formula	space group	case	observed	theory	remark	result
MnPSe3	C2	-	MnPSe3 (R-3): ordered moment = 4.67 μB (for Mn, give or take 0.15, at 15 K, by neutron total scattering, on a powder)	SCAN	-	largest atomic spin magnetic moment 2.959 μB
TaVO5	I4mm	at 4 GPa	-	DFT-PBE	-	calculated lowest direct band-gap energy E_dir 0.195 eV
B4N3P	P-6m2	-	-	PET-MAD-S 1.6+D3(BJ) (machine-learned potential)	-	formation enthalpy -0.33 eV per atom
Ga5AlP5As	Cm	+1% biaxial strain in the (001) plane	-	vdW-DF2	doubtful	effective mass of electrons 0.27 mₑ
GeSi2C2Sn	P3m1	+0.8% uniaxial strain along [11-20]	-	DFT-PBEsol	-	cell length a 3.483 Å; c-axis lattice parameter 17.54 Å; mass density 4.867 g/cm^3; mean distance to the closest neighbouring atom 2.036 Å; min. C–1NN distance 1.863 Å; largest C–ligand distance in the first coordination shell 2.172 Å
In2GaAlO6	R3	-	-	HSE06@PBE	-	calculated lowest direct band-gap energy E_dir 3.780 eV
Sn4S7Se	R3m	-	-	DFT-PBE	doubtful	mean clamped-ion dielectric constant 7.352; orientationally averaged refractive index in the long-wavelength limit 2.711
Sn4SiGe5	Imm2	-1.5% uniaxial strain along [010]	-	DFT-r2SCAN	-	density of electronic states g(E) within roughly 0.2 eV on either side of the Fermi level 0.051 states/eV per atom; elastic strain energy 1.845 meV atom⁻¹; tension-positive uniaxial stress -1.455 GPa
HfTe2	P-3m1	+2% biaxial strain in the (0001) plane	-	r2SCAN+rVV10	-	atomic volume 31.7 Å³/atom
Ti2MoCo	P4/mmm	-	-	DFT-PBEsol	without LO-TO splitting	highest optical phonon frequency at Γ 304 1/cm
AuO2	Cmcm	-	-	PBE+D3(BJ)	-	atomic volume 13.9 Å³/atom
SrMg2Sb2	P-3m1	-	volume = 29.96 Å³/atom (diffraction)	MACE-MPA-0 (machine-learned potential)	-	atomic volume 30.7 Å³/atom